Compound	Symmetry	System	Method	Remark	Result	lab value
HfRu2Si2	I4/mmm	Ge substituting for Si, 1 in 10	r2SCAN	-	a-axis lattice constant 4.076 Å; lattice constant c 9.294 Å; ⟨d⟩ from the doped site to its 5 NNs 2.395 Å; change in average atomic volume 0.708 %	-
CsLiTeBr5Cl	P1	-	SevenNet-l3i5+D3(BJ) (machine-learned potential)	-	G_Hill 4.77 GPa; Young's modulus (Voigt–Reuss–Hill average) 12.63 GPa; largest normal-mode wavenumber at the simulation cell's Brillouin-zone center 279.8 cm-1; ΔH_mix relative to CsLiTeCl6 (P312) and CsLiTeBr6 (P312) -3.845 meV/atom; Poisson's ratio ν_H in the Hill approximation 0.324; polycrystalline longitudinal elastic wave velocity v_l 2.281 km s⁻¹	-
L12 Ni3Sn	Pm-3m	substitutional Ag impurity at the Ni site (AgNi), 1 in 24	HSE06	doubtful: it includes the strain energy of another functional's geometry	ΔE_sub 0.76 eV	-
A15 V3Ge	Pm-3n	Sb substituting for Ge, 1 in 8	r2SCAN	-	ΔE_sub 0.51 eV	-
ScCoH3	Cmcm	neutral H monovacancy (VH) (4-fold site), 40-atom cell	HSEsol	-	density of states within about 0.4 eV of the Fermi energy 0.113 states/eV per atom	-
hcp Ru	P63/mmc	-	PBEsol	-	average volume per atom 13.3 Å^3/atom	volume 13.55 Å³/atom (diffraction)
TaNi2P2	-	(11-20)-oriented slab, about 15 Å thick (on the ordered crystal's own axes)	PBEsol	-	vacuum work function 4.83 eV	-
MgCo5Ga4(110)	P4/mmm	4.1 Å film	HSE06	-	calculated band gap 0.00 eV	-
Cs5CuSb2(11-20)	R-3m	9.5 Å film	HSE06	-	conduction band minimum below the vacuum level 1.77 eV	-
TaWV2S8	P3m1	neutral W antisite on the vanadium site (W_V) (site 2 of 2), 36-atom cell, from the pure elements	optB88-vdW	doubtful: it includes the strain energy of another functional's geometry	defect formation energy 0.48 eV	-
Ag2HgSiS3Se(010)	Cm	7.9 Å film	HSE06	-	calculated direct band gap 2.543 eV	-
MgGa2Se2Te2	P1	-	HSE06	-	calculated largest energy gap near the Fermi level 2.421 eV; calculated HOMO-LUMO energy gap ΔE_HL 2.421 eV	-